According to GW (G0W0 from r2SCAN), LiNO3 [P6322] has a computed energy gap of 6.43 eV. According to r²SCAN, intermetallic Ti<sub>2</sub>MoFe<sub>6</sub> [No. 164] has a bulk modulus K of 158 GPa. According to r²SCAN, Ni<sub>2</sub>CuSi<sub>2</sub> (nickel copper silicide) [No. 63] has a ΔE<sub>f</sub> of -0.31 eV per atom. At the PBEsol+DMFT at 600 K with U = 6.5 eV level, bixbyite Ti2O3 [Ia-3] (u: 6.5, double counting: following, bands: pbesol, kelvin: 600) shows a minimum of the magnetic-ion character at the VBM and at the CBM (DMFT, 0 if gapless or if the gap is set by a wide band) of 91 %. According to r²SCAN, VRu<sub>3</sub>Si<sub>2</sub> (vanadium ruthenium silicide) [No. 129] has a ΔE<sub>f</sub> of -0.64 eV per atom. Measurements on SrB4O7 (Pmn21) find a volume of 8.37 Å³/atom (diffraction). According to HSE06, SrB<sub>4</sub>O<sub>7</sub> (strontium tetraborate) [No. 18] has a V/N of 8.3 Å3/atom. At the PET-MAD, harmonic, on a structure that the potential relaxed and DFT didn't level, CaY<sub>2</sub>Ag<sub>2</sub>O<sub>5</sub> (calcium yttrium silver oxide) [No. 71] shows a minimum optical mode frequency at Γ from a machine-learning force field (MLFF, imaginary modes negative) of 32 cm⁻¹, a ML-potential frequency of the top Gamma-point phonon excluding the LO shift of 604 cm⁻¹, a minimum phonon frequency over cell-doubling q-points with a machine-learned interatomic potential (negative values denote imaginary frequencies) of -22 cm⁻¹, a largest imaginary phonon frequency from a machine-learning potential (given as negative, 0 if none) of -22 cm⁻¹ and an upper limit of the phonon spectrum predicted by an ML potential of 614 cm⁻¹. At the r²SCAN level, the (101) surface of FeGa [Pnma] shows an E<sub>vac</sub> − E<sub>F</sub> of 4.19 eV. At the r²SCAN level, the (211) surface of Nb6NiAl [Pm-3] shows a surface energy of 2.19 J/m2. According to r2SCAN+rVV10, V<sub>2</sub>Au<sub>3</sub>P<sub>3</sub> (vanadium gold phosphide) [No. 12] (remark: the magnetic order is undecided) has a maximum local magnetic moment of 1.10 μB, a spontaneous magnetization of 0.02 T, a magnitude of the spin polarization at the Fermi level of 8 % and a magnetic energy difference ΔE = E<sub>other</sub> − E<sub>FM</sub> (lowest-energy other order) of 0.0 meV per magnetic atom. At the r2SCAN+rVV10 level, Zn<sub>3</sub>Sb<sub>2</sub>P<sub>4</sub> [No. 14] (non-spin-polarized) shows a ΔE<sub>f</sub> of -0.18 eV per atom. According to r²SCAN, Co<sub>4</sub>Al<sub>3</sub>Ge (cobalt aluminum germanide) [No. 229] has a spin-spiral stabilization energy relative to the most stable collinear configuration of 0.0 meV per magnetic atom, a spin-spiral rotation angle per unit length of 0 ° per nm, a canting angle from collinear alignment of the spin spiral's closest spins that rotate relative to each other of 0.00 degrees and a proportion of the spin-twist energy penalty cancelled by competing interactions of 30 %.